compound  space group  case  functional  result  experiment
ZnCaLi$_{2}$Rb$_{2}$Se$_{4}$  C222  +2.25% [010]/[001] shear strain  PBE0  theoretical E$_{g}$^dir 3.990 eV  -
Zn$_{2}$Li$_{2}$Ca$_{3}$P$_{4}$  P$\bar{3}$m1  -  HSE06 hybrid DFT  theoretical E$_{g}$^dir 1.554 eV; orientationally averaged effective hole mass (harmonic average) 0.285 m0; VRH shear modulus G 47.09 GPa; Hill Young's modulus E$_{H}$ 112.4 GPa; elastic stiffness coefficient c$_{11}$ 138.3 GPa; elastic stiffness coefficient c$_{12}$ 30.53 GPa  -
scandium(III) sulfide  C2/m  -2.25% uniaxial strain parallel to [010]  DD-r2SCANH  theoretical E$_{g}$^dir 2.478 eV  unstrained Sc2S3 (Fddd): band gap 2.53 eV (powder, diffuse reflection spectroscopy)
smithsonite (ZnCO3)  R-3c  at 1.5 GPa  DFT-LDA  theoretical E$_{g}$^dir 4.635 eV  -
Pb3ZnSeTe3  Cm  on the lattice of Cd3ZnSeTe3  HSEsol  theoretical E$_{g}$^dir 0.874 eV  -
W$_{3}$MoO$_{12}$  Pm  (001) biaxial strain, ε = +0.8%  SCAN  theoretical E$_{g}$^dir 1.449 eV  -
Pb3MgGeTe5  R3m  -  HSE06 hybrid DFT  theoretical E$_{g}$^dir 1.013 eV; orientationally averaged effective hole mass (harmonic average) 0.144 m0  -
In$_{2}$ScGaN$_{4}$  Cm  (100) biaxial strain, ε = -2%  DD-r2SCANH  theoretical E$_{g}$^dir 3.039 eV  -
lead zirconate  P2$_{1}$/m  -  BLYP  theoretical E$_{g}$^dir 2.813 eV  -
Al$_{3}$AgAs$_{2}$Te$_{2}$  P$\bar{4}$m2  -  HSE06 hybrid DFT  theoretical E$_{g}$^dir 1.695 eV  -
AlNaCs$_{2}$H$_{6}$  Fm$\bar{3}$m  -  DFT-LDA  theoretical E$_{g}$^dir 2.601 eV  -
chalcopyrite AgGaSe2  I-42d  +1.6% uniaxial strain along [110]  DD-r2SCANH  theoretical E$_{g}$^dir 1.555 eV  unstrained AgGaSe2 (I-42d): band gap 1.83 eV (direct)
CaB$_{2}$S$_{4}$  Cccm  -  vdW-DF-cx  theoretical E$_{g}$^dir 2.244 eV  -
Al$_{2}$YSc$_{2}$N$_{5}$  R3m  (0001) biaxial strain, ε = +3%  HSE06 hybrid DFT  theoretical E$_{g}$^dir 2.473 eV; strain-induced change in total energy 29.50 meV per atom; ⟨σ$_{∥}$⟩ (tension positive) 14.02 GPa  -
Ca$_{3}$SSe$_{2}$  P$\bar{3}$m1  at 1 GPa  HSE06 hybrid DFT  theoretical E$_{g}$^dir 3.976 eV  -
calcium indate  Fd$\bar{3}$m  at the lattice parameters of CaY$_{2}$O$_{4}$  r2SCAN+D3(BJ)  theoretical E$_{g}$^dir 2.167 eV  unstrained CaIn2O4 (Pnma): band gap 3.2 eV (powder, approximate, RuO2-loaded photocatalyst)
AcK$_{2}$SbTe$_{4}$  P2/m  -  HSE06 hybrid DFT  theoretical E$_{g}$^dir 1.883 eV  -
Sc$_{2}$Sr$_{3}$O$_{5}$S  P4/mmm  (001) biaxial strain, ε = +2.25%  M08-HX  theoretical E$_{g}$^dir 6.709 eV  -
2H-gallium antimonide  -  -  r2SCAN+rVV10  theoretical E$_{g}$^dir 0.381 eV  GaSb (P63mc): band gap 0.84 eV (nanostructure, monochromated valence EELS onset)
Lu6TeO12  R-3  -  LDA+U  theoretical E$_{g}$^dir 2.484 eV  -
HfOTe  P4/nmm  -  B1WC  theoretical E$_{g}$^dir 2.089 eV  -
HgCu$_{2}$SiSe$_{4}$  I$\bar{4}$2m  -  r2SCAN meta-GGA  theoretical E$_{g}$^dir 0.225 eV  -
ZnHgO2  R-3m  -  DD-RSH-CAM  theoretical E$_{g}$^dir 3.186 eV  -
InAl4PAs4  R3m  +1% biaxial strain in the (0001) plane  GW (G0W0 from r2SCAN)  theoretical E$_{g}$^dir 1.890 eV  -
tetragonal magnesium hydride  -  -  rSCAN  theoretical E$_{g}$^dir 5.224 eV  -
MgPbTi2O6  Pmm2  -  DFT (PBEsol)  theoretical E$_{g}$^dir 2.840 eV  -
ZnCd$_{2}$MgO$_{4}$  R3m  +3.6% [0001]/[11$\bar{2}$0] shear strain  HSE06 hybrid DFT  theoretical E$_{g}$^dir 1.535 eV; strain-induced change in total energy 1.156 meV per atom; shear stress 0.729 GPa  -
Ga$_{6}$PAs$_{5}$  C222  -  DFT-LDA  theoretical E$_{g}$^dir 0.633 eV  -
CaBaAs$_{2}$  P$\bar{6}$m2  [1$\bar{1}$00] axis strained by +2%, remaining dimensions unchanged  HSE06 hybrid DFT  theoretical E$_{g}$^dir 1.130 eV; strain-induced change in total energy 2.931 meV per atom; uniaxial stress (tension positive) 1.476 GPa  -
Al$_{2}$GaScN$_{4}$  P3m1  at 3 GPa  HSE06 hybrid DFT  theoretical E$_{g}$^dir 4.396 eV  -
CdS  R3m  -  mBJ  theoretical E$_{g}$^dir 2.658 eV  CdS (wurtzite, P63mc): band gap 2.42 eV (at Γ)
CuC2NH2Br  P-1  +1.2% biaxial strain in the (010) plane  HSE06+D3(BJ)  theoretical E$_{g}$^dir 2.472 eV  -